Formula & Symmetry & System & Method & Remark & Result & measured \\
\hline
CaPd2As2 & I4/mmm & - & PBEsol & - & average volume per atom 18.6 A^3/atom & - \\
Zr2W2C3 & R3m & ε_biax = +1% in the (0001) plane, all other strains zero & WC & - & density of states N(E) averaged over approximately E_F ± 0.2 eV 0.463 states/eV per atom & - \\
LaGaGe & I41md & - & vdW-DF-cx & - & average volume per atom 23.1 A^3/atom & - \\
zinc-blende CdS & F-43m & - & optB88-vdW & - & average volume per atom 26.2 A^3/atom & volume = 24.81 Å³/atom (diffraction) \\
FeCo2Ni & P4/mmm & on the lattice of FePt2Ni & r²SCAN & doubtful & mean Fermi velocity ⟨v_F⟩ 3.056 10⁵ m/s & - \\
CuZnS2 & P3m1 & - & PBE & - & lowest q = 0 optical phonon frequency ν_opt (minus sign if imaginary) 61.86 cm⁻¹ & - \\
CrBr2 & C2/m & under an applied pressure of 3 GPa & LDA & not the ground state; doubtful: it relaxed to a cell whose proportions differ from the given one's by over 8% & calculated band gap 0.00 eV & - \\
ordered HgS0.5Se0.5 & P-4m2 & ε_biax = +1% in the (001) plane, all other strains zero & PBEsol+D3 & - & E_strain 2.548 meV/atom; average of the two in-plane principal stresses (tension taken as positive) 1.538 GPa & - \\
AlPtCu2 & P2/m & - & PBE & - & density of states N(E) averaged over approximately E_F ± 0.2 eV 0.350 states/eV per atom; mean Fermi velocity ⟨v_F⟩ 6.413 10⁵ m/s & - \\
Zr3Si3N8 & R-3m & - & PET-MAD-S 1.6+D3(BJ) (machine-learned potential) & - & E_f -1.21 eV atom⁻¹ & - \\
HfSi3C2Ge2 & P3m1 & - & PBEsol & - & density of states N(E) averaged over approximately E_F ± 0.2 eV 0.293 states/eV per atom & - \\
ordered ZnS0.625Se0.375 & P3m1 & -1% uniaxial strain parallel to [1-100] & r²SCAN & - & unit cell dimension a 3.854 angstrom; length of lattice vector c 25.47 angstrom; D_calc 4.631 g/cc; mean distance to the closest neighbouring atom 2.354 angstrom; shortest Se nearest-neighbour distance 2.408 angstrom; distance from Se to its farthest first-shell neighbor 2.457 angstrom & - \\